First-principles data

compound & symmetry & system & theory & remark & volume [Å³ per atom] & experimental value \\
\hline
TiCa$_{4}$SiO$_{8}$ & Cmmm, No. 65 & - & rigid-ion Morse (force field) & - & 11.7 & - \\
Pd$_{3}$Pt$_{4}$Si & I4/mmm, No. 139 & - & r2SCAN & - & 14.7 & - \\
KNO3 & R3m & -0.5% biaxial strain in the (10-10) plane & r2SCAN & - & 14.8 & unstrained KNO3 (R3m): volume 15.53 Å³/atom (298 K, diffraction) \\
AlCu$_{2}$BSe$_{4}$ & I-4, No. 82 & - & SevenNet-l3i5+D3(BJ) (machine-learned potential) & - & 19.0 & - \\
Ga$_{2}$SiS & I-42d, No. 122 & +2% uniaxial deformation along [100] & PBEsol & - & 21.5 & - \\
Ba$_{3}$As$_{2}$P$_{4}$N$_{8}$O$_{6}$ & P-1, No. 2 & -1.2% uniaxial deformation along [001] & HSE06 & - & 13.7 & - \\
SrAg2S2 & P-3m1 & - & PET-MAD-S 1.6 (machine-learned potential) & - & 22.4 & - \\
LiKTe & P4/nmm, No. 129 & - & MACE-MPA-0 (machine-learned potential) & - & 30.1 & volume 30.12 Å³/atom (diffraction) \\
Rh$_{9}$V$_{2}$Hf & P-3m1, No. 164 & +0.8% biaxial strain parallel to (0001) & HSE06 & - & 13.9 & - \\
CuIr & Pm-3m, No. 221 & - & PBEsol & - & 12.7 & - \\
AlIn$_{3}$Mg$_{2}$O$_{8}$ & R-3m, No. 166 & - & r²SCAN+rVV10 & - & 11.9 & - \\
SnInNi & Ima2, No. 46 & - & HSE06 & - & 18.4 & - \\
Cd$_{4}$PbTe$_{2}$Se$_{3}$ & Cm, No. 8 & - & r2SCAN & - & 32.7 & - \\
TaCu$_{3}$S$_{3}$Te & R3m, No. 160 & - & TM & - & 21.1 & - \\
Cs2CaO2 & P-3m1 & - & PET-OMat-S+D3(BJ) (machine-learned potential) & - & 23.5 & - \\
BaSi$_{2}$ (barium silicide) & P6$_{3}$mc, No. 186 & - & r2SCAN & - & 26.7 & BaSi2 (P-3m1): volume 25.20 Å³/atom (diffraction) \\
CrCo$_{2}$S$_{4}$ & P-42m, No. 111 & - & vdW-DF-cx & doubtful & 17.4 & - \\
Ba2NaIn & Immm & - & PET-MAD-S 1.6 (machine-learned potential) & - & 41.2 & - \\
Ge$_{2}$Si$_{2}$C & R3m, No. 160 & -1.2% biaxial strain parallel to (0001) & HSE06 & - & 16.5 & - \\
CdZnSr$_{4}$P$_{2}$As$_{2}$ & Pm, No. 6 & - & r²SCAN+D3(BJ) & - & 28.3 & - \\
Al$_{3}$In$_{5}$P$_{4}$Sb$_{4}$ & R3m, No. 160 & - & PET-OMat-S (machine-learned potential) & - & 28.9 & - \\
Ir$_{2}$HfIn & I4/mmm, No. 139 & - & optPBE-vdW & - & 17.3 & - \\
Ga4As3Sb & P3m1 & - & PBEsol & - & 24.1 & - \\
Cu6ZnGe & P-6m2 & - & PBEsol & - & 12.0 & - \\
VNb2Pt & P42/mmc & - & r2SCAN & - & 16.3 & - \\
Ga$_{2}$In$_{2}$S$_{3}$Se & R3m, No. 160 & +1% biaxial strain parallel to (0001) & rVV10 & - & 26.1 & - \\
SiBr4 & I-42m & at 1 GPa & r²SCAN+rVV10 & - & 30.1 & SiBr4 (P21/c) at ambient pressure: volume 33.91 Å³/atom (147 K, diffraction) \\
Ni4GaGe3 & Im-3m & - & PET-OMat-S (machine-learned potential) & - & 12.9 & - \\
NbCrN & P4/nmm & - & AM05 & - & 11.0 & volume 11.36 Å³/atom (diffraction) \\
ScPdCuGe2 & I-4m2 & - & optB86b-vdW & - & 16.6 & - \\
ZnHgSe$_{2}$ & Pmn2$_{1}$, No. 31 & - & r2SCAN & - & 25.8 & - \\
ZnLiCsSe$_{2}$ & I-4m2, No. 119 & - & PET-OMAD-S (machine-learned potential) & - & 24.8 & - \\